Computed values

PBEsol gives L12-ordered Au3Cu a Fermi-surface average of v_F of 8.936 10⁵ m/s, a directionally averaged bare plasma frequency of 6.895 eV and a product of resistivity and electron mean free path, averaged over directions of 11.04 10⁻¹⁶ Ω m².
PBE predicts that CsCl-type TaMo (remark: doubtful) has a Fermi-surface average of v_F of 7.454 10⁵ m/s.
LDA predicts that CaPb3 (Pm-3m, No. 221) (in the unit cell of LaPb3) (remark: doubtful) has a Fermi-surface average of v_F of 5.240 10⁵ m/s.
r2SCAN gives HfN (P63/mmc) (remark: doubtful) a Fermi-surface average of v_F of 5.103 10⁵ m/s.
r2SCAN gives B2 PdCu (Pm-3m, No. 221) (+2.4% equibiaxial strain in (001)) a Fermi-surface average of v_F of 4.085 10⁵ m/s, a directionally averaged bare plasma frequency of 5.809 eV, an intraband plasma frequency ω_p (E ∥ ab) of 5.672 eV, an unscreened plasma frequency along c of 6.075 eV, a product of resistivity and electron mean free path, averaged over directions of 10.51 10⁻¹⁶ Ω m² and a ρ_0λ within the basal plane of 10.84 10⁻¹⁶ Ω m².
PBEsol+SOC gives barium monogermanide (BaGe) (Cmcm, No. 63) (remark: doubtful) a Fermi-surface average of v_F of 3.175 10⁵ m/s.
BLYP predicts that CaSn (Cmcm, No. 63) (remark: doubtful) has a Fermi-surface average of v_F of 3.810 10⁵ m/s.
optB86b-vdW predicts that hcp elemental silver (P6_3/mmc, No. 194) (hexagonal close-packed starting structure) (remark: doubtful) has a Fermi-surface average of v_F of 12.66 10⁵ m/s and a structural energy difference ΔE relative to the fcc phase of 1.12 meV/atom.
r2SCAN gives α-zirconium (P6_3/mmc, No. 194) (remark: doubtful) a Fermi-surface average of v_F of 3.433 10⁵ m/s.
PW91 gives AuCu2In (P3m1) (remark: doubtful) a Fermi-surface average of v_F of 8.908 10⁵ m/s.
PBEsol predicts that cubic rhenium trioxide (-2.25% [110] uniaxial strain) has a Fermi-surface average of v_F of 8.776 10⁵ m/s, a directionally averaged bare plasma frequency of 5.861 eV, a product of resistivity and electron mean free path, averaged over directions of 12.85 10⁻¹⁶ Ω m², a strain energy E_s of 4.857 meV/atom and a uniaxial stress σ (positive in tension) of -5.242 GPa. Experimentally, unstrained ReO3 (Pm-3m) has a plasma energy of 5.5 eV.
PBEsol gives bcc barium metal (at p = 6 GPa) (remark: doubtful) a Fermi-surface average of v_F of 4.650 10⁵ m/s.